First-principles data

Q: What does r²SCAN give for Na10Mn13P12 (Pmm2)?
A: The volume is 18.8 Å³/atom.

Task: estimate the r2SCAN+rVV10 result for Na5Ti2Cl12 (P-3).
Answer: volume 24.4 Å³/atom

When Cs2TlVF6 (Fm-3m) is measured, the volume is 19.68 Å³/atom (diffraction).
Task: estimate the GGA-PBE result for Cs2TlVF6 (Fm-3m).
Answer: volume 20.7 Å³/atom

Q: What does r2SCAN+rVV10 give for CsMo3Te6 (P21/m)?
A: The volume is 32.7 Å³/atom.